Calculated properties

low quartz (SiO2); GGA-PBEsol; shear modulus (Hill average) 39.49 GPa; Young's modulus (Hill average) 82.02 GPa; elastic constant C11 75.01 GPa; elastic constant C12 2.96 GPa; elastic constant C13 5.82 GPa [lab value: shear modulus = 44.3 GPa (295 K, Voigt-Reuss-Hill average of measured elastic constants), Young's modulus = 76 GPa (quartz, single crystal, whisker, tensile along whisker axis), C11 = 86.74 GPa (α-quartz, 298 K, constant electric field), C12 = 7.09 GPa (α-quartz, single crystal, 293 K, ultrasonic), C13 = 11.9 GPa (α quartz, single crystal)]
Ti4Cu5Ni in P4/mmm; EAM (force field); shear modulus (Hill average) 33.32 GPa; Young's modulus (Hill average) 91.13 GPa; elastic constant C11 123.2 GPa; elastic constant C12 114.2 GPa; elastic constant C13 107.9 GPa; elastic constant C33 125.0 GPa
trigonal RbCs5I6 in P-3m1; SevenNet-0 (machine-learned potential); shear modulus (Hill average) 2.55 GPa; Young's modulus (Hill average) 7.05 GPa; elastic constant C11 13.72 GPa; elastic constant C12 6.43 GPa; elastic constant C13 9.68 GPa; elastic constant C33 10.78 GPa
layered hexagonal AlN in P63/mmc, at 10 GPa; LAK; shear modulus (Hill average) 148.5 GPa; Young's modulus (Hill average) 375.4 GPa; enthalpy relative to the wurtzite structure 88.59 meV/atom [lab value: AlN (P63mc) at ambient pressure: shear modulus = 131 GPa (ceramic, average over several tests, plate impact tests); AlN (hexagonal, P63mc) at ambient pressure: Young's modulus = 345 GPa]
zinc blende BP; GGA-PBE; shear modulus (Hill average) 162.6 GPa; Young's modulus (Hill average) 365.1 GPa; elastic constant C11 339.2 GPa; elastic constant C12 72.22 GPa; elastic constant C44 185.5 GPa [lab value: shear modulus = 136 GPa, Young's modulus = 324 GPa, C11 = 315 GPa (zincblende), C12 = 100 GPa (293 K), C44 = 160 GPa (zincblende, 298 K, Brillouin scattering)]
monoclinic Pb2SSe in C2/m; MACE-MPA-0 (machine-learned potential); shear modulus (Hill average) 22.62 GPa; Young's modulus (Hill average) 58.34 GPa
trigonal Cd4SSe2Te in P3m1; Stillinger-Weber (force field); shear modulus (Hill average) 28.34 GPa; Young's modulus (Hill average) 71.70 GPa; elastic constant C11 87.86 GPa; elastic constant C12 32.27 GPa; elastic constant C13 30.02 GPa; elastic constant C33 97.89 GPa
trigonal Zn3HgS2Se2 in P3m1; GGA-PBE; shear modulus (Hill average) 23.75 GPa; Young's modulus (Hill average) 62.45 GPa; elastic constant C11 86.12 GPa; elastic constant C12 40.29 GPa; elastic constant C13 35.69 GPa; elastic constant C33 113.0 GPa
trigonal MgGeN2 in P3m1; PET-OMat-S (machine-learned potential); shear modulus (Hill average) 70.68 GPa; Young's modulus (Hill average) 178.5 GPa; elastic constant C11 227.8 GPa; elastic constant C12 90.03 GPa; elastic constant C13 52.28 GPa; elastic constant C33 284.0 GPa
Sc3InN4 in Pm-3m; DFT-LDA; shear modulus (Hill average) 147.6 GPa; Young's modulus (Hill average) 361.4 GPa; elastic constant C11 403.3 GPa; elastic constant C12 125.8 GPa; elastic constant C44 153.8 GPa
VNiSi in F-43m, on the lattice of TaNiSi; MACE-MPA-0 (machine-learned potential); shear modulus (Hill average) 53.18 GPa; Young's modulus (Hill average) 135.0 GPa; elastic constant C11 150.8 GPa; elastic constant C12 71.18 GPa; elastic constant C44 64.58 GPa; Poisson's ratio (Hill average) 0.270
orthorhombic Al5InP6 in Pmm2; GFN1-xTB (tight binding); shear modulus (Hill average) 31.89 GPa; Young's modulus (Hill average) 83.02 GPa; Poisson's ratio (Hill average) 0.301; Vickers hardness (empirical estimate) 4.816 GPa; longitudinal speed of sound in a polycrystal 6.447 km/s; transverse speed of sound in a polycrystal 3.437 km/s
YInAlN3 in P3m1; PET-OMat-S (machine-learned potential); shear modulus (Hill average) 80.89 GPa; Young's modulus (Hill average) 209.6 GPa; elastic constant C11 290.9 GPa; elastic constant C12 136.9 GPa; elastic constant C13 80.88 GPa; elastic constant C33 356.7 GPa
cubic GaY3P4 in Pm-3m, on the lattice of Y3InP4; r²SCAN; shear modulus (Hill average) 44.95 GPa; Young's modulus (Hill average) 112.8 GPa; elastic constant C11 165.2 GPa; elastic constant C12 32.42 GPa; elastic constant C44 34.47 GPa; Poisson's ratio (Hill average) 0.255
rhombohedral TaNbLi2Se6 in R-3; PET-OMAD-S (machine-learned potential); shear modulus (Hill average) 34.06 GPa; Young's modulus (Hill average) 82.06 GPa; elastic constant C11 81.97 GPa; elastic constant C12 7.32 GPa; elastic constant C13 38.27 GPa; elastic constant C33 104.8 GPa
RhCuAl2 in P4/mmm; PET-OMat-S (machine-learned potential); shear modulus (Hill average) 54.13 GPa; Young's modulus (Hill average) 144.6 GPa; elastic constant C11 177.8 GPa; elastic constant C12 128.1 GPa; elastic constant C13 133.2 GPa; elastic constant C33 176.5 GPa